{"compound": "MoSe4W", "space_group": "No. 51", "system": "+3% biaxial strain in the (100) plane, other dimensions held", "method": "PBE+D3(BJ)", "remark": "without LO-TO splitting", "highest zone-center phonon frequency [cm-1]": 328}
{"compound": "GeSi", "space_group": "No. 166", "system": "+1% biaxial strain in the (0001) plane", "experiment": "Si0.5Ge0.5 (diamond-type random alloy, Fd-3m): highest zone-centre phonon = 490 cm⁻¹ (film, 300 K, Raman scattering)", "method": "SevenNet-l3i5 (machine-learned potential)", "remark": "without LO-TO splitting", "highest zone-center phonon frequency [cm-1]": 447}
{"compound": "cubic potassium cadmium fluoride", "method": "DFT (PBE)", "remark": "without LO-TO splitting", "highest zone-center phonon frequency [cm-1]": 405}
{"compound": "CoFeNi", "space_group": "P3m1", "method": "EAM (force field)", "remark": "without LO-TO splitting", "highest zone-center phonon frequency [cm-1]": 266}
{"compound": "selenium", "space_group": "No. 152", "system": "+3% biaxial strain in the (0001) plane, other dimensions held", "experiment": "unstrained Se (trigonal selenium, P3121): highest zone-centre phonon = 237 cm⁻¹ (single crystal, A1, Raman)", "method": "PET-OMat-S+D3(BJ) (machine-learned potential)", "remark": "without LO-TO splitting", "highest zone-center phonon frequency [cm-1]": 210}
{"compound": "Na5LiS6", "space_group": "Amm2", "system": "at 2 GPa", "method": "PET-OMat-S+D3(BJ) (machine-learned potential)", "remark": "without LO-TO splitting", "highest zone-center phonon frequency [cm-1]": 461}
{"compound": "Ag6AlSb", "space_group": "No. 25", "method": "PET-OMAD-S (machine-learned potential)", "remark": "without LO-TO splitting", "highest zone-center phonon frequency [cm-1]": 209}
{"compound": "CdCl2-type nickel iodide", "method": "vdW-DF-C09", "remark": "not the ground state; without LO-TO splitting", "highest zone-center phonon frequency [cm-1]": 178}
{"compound": "cubic SrTiO3", "space_group": "Pm-3m", "experiment": "highest zone-centre phonon = 546.1 cm⁻¹ (cubic perovskite, single crystal, 300 K, FTIR reflectivity)", "method": "DFT (PBE)", "remark": "without LO-TO splitting", "highest zone-center phonon frequency [cm-1]": 511}
{"compound": "Ti2GaAl", "space_group": "Cmmm", "system": "+1.5% uniaxial strain along [010]", "method": "DFT (r2SCAN)", "remark": "without LO-TO splitting", "highest zone-center phonon frequency [cm-1]": 342}
{"compound": "Sc2SeTe2", "system": "two-dimensional structure", "method": "CHGNet 0.3.0 (machine-learned potential)", "remark": "without LO-TO splitting", "highest zone-center phonon frequency [cm-1]": 208}
{"compound": "Pd3PtSi4", "space_group": "No. 146", "method": "MACE-MPA-0 (machine-learned potential)", "remark": "without LO-TO splitting", "highest zone-center phonon frequency [cm-1]": 257}